Computed values

Q: What does Tersoff (force field) give for tetragonal Si$_{2}$C$_{3}$ [I$\bar{4}$m2] (uniaxial [001] strain of +1.2%)?
A: The mean atomic volume is 9.6 Å3/atom.

Task: estimate the MACE-MPA-0+D3(BJ) (machine-learned potential) result for 4H-GaSe (uniaxial [11$\bar{2}$0] strain of +0.5%).
Answer: mean atomic volume 24.8 Å3/atom
In the lab, unstrained GaSe (P63mc) shows a volume of 24.41 Å³/atom (diffraction).

Q: What does PBE give for orthorhombic GeSiO$_{4}$ [C222$_{1}$]?
A: The mean atomic volume is 15.2 Å3/atom.

Task: estimate the PBEsol result for trigonal MgCdZn$_{8}$Se$_{10}$ [P3m1] (under biaxial strain of -1.5% in the (10$\bar{1}$0) plane).
Answer: mean atomic volume 22.9 Å3/atom

Task: estimate the LDA result for trigonal Sn$_{3}$GeS$_{2}$Se$_{6}$ [P$\bar{3}$m1] (under biaxial strain of -1.6% in the (0001) plane).
Answer: mean atomic volume 22.8 Å3/atom

Task: estimate the PBEsol result for delafossite YCuO$_{2}$ [R$\bar{3}$m].
Answer: mean atomic volume 15.1 Å3/atom

Q: What does PBE+D3(BJ) give for trigonal BiTaS$_{2}$Se$_{2}$ [P3m1]?
A: The mean atomic volume is 22.4 Å3/atom.

Task: estimate the r²SCAN result for hexagonal Ni$_{2}$In [P6$_{3}$/mmc].
Answer: mean atomic volume 13.7 Å3/atom
Experiment gives Ni2In (P63/mmc) a volume of 13.56 Å³/atom (diffraction).